Computed values

compound; symmetry; case; measured; functional; remark; result
fluorite-type SrCl2; Fm-3m, no. 225; +1% (001) biaxial strain; unstrained SrCl2 (Fm-3m): volume = 28.23 Å³/atom (diffraction); LDA; -; atomic volume 26.8 Å3/atom
Hf3SiN4; Pm-3m; -; -; PBEsol; -; ΔHf -1.29 eV atom⁻¹
trigonal Mo1 N1 Nb1; P3m1, no. 156; -; -; PBEsol; -; "softest optical mode frequency at q = 0 (negative if unstable) 130.8 cm⁻¹; ab-plane electron-phonon resistivity at room temperature 32.95 μΩ cm; phonon-induced electrical resistivity in the c direction at room temperature 23.68 μΩ cm; electron-phonon coupling parameter 1.152; electron mean free path λ (300 K) 2.509 nm"
trigonal Ga1 N2 Sc1; P3m1, no. 156; +2% (0001) biaxial strain; -; GW (G₀W₀@PBE); -; calculated bandgap energy 2.61 eV
trigonal As2 Ca1 Mg2; P-3m1, no. 164; under 1 GPa; -; GW (G₀W₀@PBE); -; calculated bandgap energy 1.98 eV
fluorite-type PtAl2; -; under 3 GPa; -; PBEsol; -; "mean density of states in a window of roughly ±0.2 eV centred on EF 0.387 states/eV per atom; mean Fermi speed 9.981 10⁵ m/s; free-carrier plasma energy averaged over all directions 8.050 eV; product of resistivity and electron mean free path, averaged over directions 8.098 10⁻¹⁶ Ω m²"
tetragonal Hg1 S3 Zn2; I-4m2, no. 119; -; -; PET-OMat-S (machine-learned potential); -; atomic volume 22.3 Å3/atom
tetragonal Hf2 Pd1; I4/mmm, no. 139; -0.5% (001) biaxial strain; -; PBE; -; "mean density of states in a window of roughly ±0.2 eV centred on EF 0.642 states/eV per atom; mean Fermi speed 4.555 10⁵ m/s; energy difference ΔE with respect to the unstrained lattice 0.674 meV/atom; half-trace of the in-plane stress tensor (compression negative) -0.812 GPa"
powellite (CaMoO4); -; -; -; PBEsol; -; average electron effective mass 2.67 m_0
heazlewoodite (Ni3S2); -; -; formation enthalpy = -216.3 kJ/mol (heazlewoodite, 298.15 K); PBE; doubtful: it includes the strain energy of another functional's geometry; ΔHf -0.36 eV atom⁻¹
rock-salt RbI; Fm-3m; -; Poisson's ratio = 0.304 (NaCl structure, polycrystal, 298 K, Voigt-Reuss-Hill average of single-crystal constants, from single-crystal elastic constants), longitudinal speed of sound = 2.25 km/s (at 298 K), transverse speed of sound = 1.16 km/s (B1, polycrystal), Debye temperature = 115 K (calorimetric, fit at T near theta/2); PBE; -; "Poisson's ratio (Voigt–Reuss–Hill average) 0.280; speed of sound (longitudinal, polycrystalline) 2.173 km s⁻¹; S-wave velocity of the polycrystalline material 1.201 km s⁻¹; Debye temperature (elastic) 106.3 K"
rhombohedral C1 Hf1 Ti1; R3m, no. 160; -; -; PET-OMat-S (machine-learned potential); -; bulk modulus B 135 GPa
tetragonal Ga1 Pt3; I4/mcm, no. 140; -; -; LDA; -; mean density of states in a window of roughly ±0.4 eV centred on EF 0.540 states/eV per atom
hexagonal Ti; P6/mmm, no. 191; -; -; r2SCAN; -; "bulk resistivity × MFP, basal plane 18.59 10⁻¹⁶ Ω m²; ρ0λ along c 21.33 10⁻¹⁶ Ω m²"
trigonal Be1 S3 Zn2; P3m1, no. 156; +2% (10-10) biaxial strain; -; PBEsol; -; "harmonic average of the effective mass of holes over crystal directions 0.442 m_0; energy difference ΔE with respect to the unstrained lattice 6.408 meV/atom; half-trace of the in-plane stress tensor (compression negative) 3.001 GPa"
IrAu; P-6m2; -; -; PBEsol; -; "Drude plasma energy ħω_p along the c axis 6.218 eV; product of resistivity and electron mean free path, averaged over directions 6.138 10⁻¹⁶ Ω m²; bulk resistivity × MFP, basal plane 6.884 10⁻¹⁶ Ω m²; ρ0λ along c 5.044 10⁻¹⁶ Ω m²"